compound; space group; case; method; remark; average volume per atom [Å3/atom]; expt.
Ag1 Al7; P2/m, monoclinic; -; HSE06; -; 16.5; -
SrYAgS3; Cmcm; -; PBEsol; -; 22.1; -
ZrNi2Sn; Fm-3m; -; LAK; -; 16.1; volume = 15.38 Å³/atom (diffraction)
Al5P3Sb2; R3m; -; r2SCAN+D3(BJ); -; 23.5; -
Cr1 Li8; I4/mmm, tetragonal; -; MACE-MPA-0 (machine-learned potential); doubtful: it relaxed to a cell whose proportions differ from the given one's by over 8%; 19.5; -
Co2 Ga1 Ge1; Fm-3m, cubic; ε_biax = +3% in the (001) plane; MACE-MPA-0 (machine-learned potential); -; 12.2; -
Cd1 S3 Se2 Zn4; I4mm, tetragonal; -; vdW-DF-cx; -; 18.8; -
Cu2 Se1 Sn1 Te3 Zn1; Cm, monoclinic; ε_biax = +3% in the (001) plane; PET-OMat-S (machine-learned potential); -; 28.6; -
SrCa2Ga2As4; C2/m; -; PBEsol; -; 25.6; -
K2NiF4-type Ba2SnO4; -; ε_biax = +0.8% in the (001) plane; rev-vdW-DF2; -; 16.7; unstrained Ba2SnO4 (I4/mmm): volume = 16.17 Å³/atom (diffraction)
Ga1 Ir1 V1; I4mm, tetragonal; -; PBEsol; -; 13.6; -
Li4 S1 Se3 Sn2 Te2; P1, triclinic; -; HSE06; -; 27.3; -